Calculated properties

- PbSnO3 (R-3), (11-20) surface, 5.5 Å film: HSE12s+SOC calculated E_g (direct) 3.958 eV [experiment: bulk PbSnO3 (Fd-3m): band gap = 2.8 eV (powder, UV-vis diffuse reflectance)]
- Sn2Te5 (C2/m): SCAN calculated E_g (direct) 0.689 eV
- germanium diiodide (#166): rVV10 calculated E_g (direct) 1.838 eV [experiment: GeI2 (P-3m1): band gap = 2.59 eV (optical measurement)]
- Ba2CoN2, (001) film, about 13 Å thick (on the ordered crystal's own axes), with C for the outermost N: PBEsol+SOC calculated E_g (direct) 0.325 eV